First-principles data

According to evGW0@PBEsol, Ga2TaSbO8 in Cmmm has a calculated width of the largest electronic gap close to E_F of 3.767 eV and a calculated occupied-unoccupied gap of 3.767 eV. At the HSE06 level, arsenic substituting for copper (As_Cu) in chalcopyrite copper aluminium diselenide (x_As = 25%) shows a calculated width of the largest electronic gap close to E_F of 1.373 eV and a calculated occupied-unoccupied gap of 1.373 eV. Experimentally, undoped CuAlSe2 (I-42d) has a band gap of 2.5 eV (optical absorption and thermoreflectance). According to HSE06, Cd7ZnSeTe7 in R3m has a calculated width of the largest electronic gap close to E_F of 1.245 eV and a calculated occupied-unoccupied gap of 1.245 eV. At the r2SCANh level, aluminum substituting for gallium (Al_Ga) (site 1 of 3) in Ga7Te10 in R32 (1 out of 14) shows a calculated width of the largest electronic gap close to E_F of 1.702 eV and a calculated occupied-unoccupied gap of 1.702 eV. According to HSE06, phosphorus substituting for germanium (P_Ge) in Al2GeS in I-42d (1 out of 8) has a calculated width of the largest electronic gap close to E_F of 1.693 eV and a calculated occupied-unoccupied gap of 0.000 eV. At the LDA level, Ga8P7As in P1 shows a calculated width of the largest electronic gap close to E_F of 1.393 eV and a calculated occupied-unoccupied gap of 1.393 eV. At the HSE06 level, neutral antisite silicon on the germanium sublattice (Si_Ge) (site 1 of 2) in Ge2Si9C in Cm (48-site supercell) shows a calculated width of the largest electronic gap close to E_F of 0.943 eV and a calculated occupied-unoccupied gap of 0.943 eV. According to TASK, Ag3AsO4 (silver(I) arsenate) in P-1 has a calculated width of the largest electronic gap close to E_F of 0.865 eV and a calculated occupied-unoccupied gap of 0.865 eV. Measurements on Ag3AsO4 (P-43n) find a band gap of 1.55 eV (powder, diffuse reflectance).